{"formula": "AgPdHf", "sg": "#107", "xc": "HSE06", "theoretical band gap [eV]": 0.00}
{"formula": "Ni2PdMn3Fe6", "sg": "#123", "xc": "SevenNet-0 (machine-learned potential)", "lowest optical phonon at the zone centre (negative if imaginary) [cm⁻¹]": 53.20}
{"formula": "Ga3Ni4Mg", "sg": "#166", "case": "under 8 GPa pressure", "xc": "PBEsol", "volume [Å³/atom]": 11.6}
{"formula": "AlAgTi", "sg": "#194", "xc": "PET-OMat-S (machine-learned potential)", "bulk modulus [GPa]": 107}
{"formula": "Ti2Cu2GeSiSb2", "sg": "P-4m2", "xc": "WC", "volume [Å³/atom]": 16.7}
{"formula": "TaAl4C5", "sg": "#87", "xc": "LDA", "remark": "doubtful: it includes the strain energy of another functional's geometry", "formation energy [eV/atom]": 0.21}
{"formula": "MgSrO4", "sg": "#5", "xc": "RPA@r²SCAN", "formation energy [eV/atom]": -1.91}
{"formula": "cubic Al3Ti", "case": "+0.75% isotropic strain within the (001) plane", "xc": "MACE-MPA-0 (machine-learned potential)", "volume [Å³/atom]": 15.7}
{"formula": "Pd2GdSi2", "sg": "#139", "xc": "optPBE-vdW", "density of states within about 0.2 eV of the Fermi level [states/eV per atom]": 0.574, "spin polarisation near the Fermi level [%]": -15.71, "largest spin moment on one atom [μB]": 6.769}
{"formula": "C2H6IN", "sg": "#61", "xc": "rVV10", "shear modulus (Hill average) [GPa]": 2.95, "Young's modulus (Hill average) [GPa]": 7.91, "Poisson's ratio (Hill average)": 0.341}
{"formula": "K6OSe2", "sg": "#164", "xc": "TASK", "onset of strong absorption (10 per μm) [eV]": 5.447, "reflectance at 589 nm [%]": 6.347, "refractive index at 589 nm": 1.673, "extinction coefficient at 589 nm": 0.000, "refractive index at 193 nm": 2.333, "extinction coefficient at 193 nm": 0.343}
{"formula": "InYBi2O6", "sg": "#7", "case": "+1.2% isotropic strain within the (001) plane", "xc": "r2SCAN", "energy relative to the unstrained cell [meV/atom]": 2.279, "mean in-plane stress, positive in tension [GPa]": 2.223}
{"formula": "YOBr", "sg": "P4/nmm", "xc": "HSE06+D3", "theoretical smallest direct gap [eV]": 5.824, "hole mass (harmonic mean over directions) [m_e]": 0.927}
{"formula": "SnTiS4", "sg": "#10", "xc": "r²SCAN+rVV10", "formation energy [eV/atom]": -1.03}
{"formula": "Zr2HfS3Se3", "sg": "#146", "case": "-1.5% strain along the [11-20] axis, no transverse cell relaxation", "xc": "rev-vdW-DF2", "remark": "doubtful", "electron effective mass [m_e]": 0.48}
{"formula": "In4Fe3", "sg": "#12", "xc": "PBEsol", "density of states within about 0.4 eV of the Fermi level [states/eV per atom]": 0.830, "largest spin moment on one atom [μB]": 2.135}
{"formula": "CaPdAgSn2", "sg": "F222", "case": "F222 order", "xc": "optB88-vdW", "density of states within about 0.4 eV of the Fermi level [states/eV per atom]": 0.454}
{"formula": "layered perovskite MnRb2F4", "xc": "r2SCAN", "magnetic moment [μB/atom]": 0.71}
{"formula": "ZnNi2Hf", "sg": "#123", "xc": "LDA", "volume [Å³/atom]": 13.0}
{"formula": "CdPb2SSe2", "sg": "#107", "case": "-1.6% isotropic strain within the (001) plane", "xc": "r2SCAN", "volume [Å³/atom]": 25.9}
{"formula": "Pb3Ba", "sg": "#166", "xc": "MS2", "density of states within about 0.4 eV of the Fermi level [states/eV per atom]": 0.493}
{"formula": "PtHfSSe3", "sg": "#8", "xc": "PET-OMAD-S+D3(BJ) (machine-learned potential)", "remark": "without LO-TO splitting", "highest zone-center phonon [cm-1]": 341}
{"formula": "Sc2BC2", "sg": "#139", "case": "+1.5% isotropic strain within the (001) plane", "xc": "r2SCAN", "lowest optical phonon at the zone centre (negative if imaginary) [cm⁻¹]": 207.8}
{"formula": "Mg5Hg3S7Se", "sg": "#156", "case": "-1% isotropic strain within the (0001) plane", "xc": "r2SCAN", "electron effective mass [m_e]": 0.20}
{"formula": "stannite MnCu2GeSe4", "xc": "PBEsol", "elastic constant C13 [GPa]": 55.66, "elastic constant C33 [GPa]": 84.39, "elastic constant C44 [GPa]": 29.51, "largest spin moment on one atom [μB]": 4.037, "Poisson's ratio (Hill average)": 0.351, "longitudinal speed of sound in a polycrystal [km/s]": 4.188}
{"formula": "GeSi8C", "sg": "#160", "case": "-4.5% [11-20] uniaxial strain", "xc": "r2SCAN", "density of states within about 0.2 eV of the Fermi level [states/eV per atom]": 0.074, "energy relative to the unstrained cell [meV/atom]": 19.30, "uniaxial stress, positive in tension [GPa]": -7.543}
{"formula": "Cu2Co3Ho", "sg": "#191", "xc": "MACE-MPA-0 (machine-learned potential)", "formation energy [eV/atom]": -0.11}
{"formula": "NiPrO2", "sg": "#123", "xc": "r2SCAN", "theoretical band gap [eV]": 0.00}
{"formula": "Lu2Si2O7", "sg": "#227", "experiment": "Lu2Si2O7 (C2/m): volume 12.51 Å³/atom (293 K, diffraction)", "xc": "PBEsol", "volume [Å³/atom]": 9.8}
{"formula": "AgCd2GaS4", "sg": "Pmn21", "case": "-1.5% biaxial strain in the (001) plane", "xc": "PBEsol", "hole mass (harmonic mean over directions) [m_e]": 0.371, "energy relative to the unstrained cell [meV/atom]": 3.635, "mean in-plane stress, positive in tension [GPa]": -1.561}
{"formula": "Pd5Eu", "sg": "#191", "case": "+1% isotropic strain within the (0001) plane", "xc": "PBEsol", "strain normal to the (0001) plane [%]": -0.791}
{"formula": "Al3GaN4", "sg": "#160", "experiment": "Al3GaN4 (alloy, P63mc): band gap 5.2 eV (film, doped, 295 K, photoluminescence)", "xc": "HSE06", "theoretical smallest direct gap [eV]": 4.475}